Simulation summary

Q: What does GGA-PBEsol give for α-quartz GeO₂ (space group P3₂21) ([11̄00] axis strained uniaxially by +1.5%)?
A: The unit cell dimension a is 5.038 Å, the cell length c is 5.678 Å, the mass density is 4.220 g/cm^3, the ⟨d_NN⟩ is 1.752 Å, the shortest Ge nearest-neighbour distance is 1.751 Å and the distance from Ge to its farthest first-shell neighbor is 1.759 Å.
Experiment gives unstrained GeO2 (alpha-quartz type, P3221) a = 4.987, c = 5.652 Å (300 K, diffraction). Experiment gives unstrained GeO2 (α-quartz type, P3121) a density of 4.228 g/cm³ (298 K).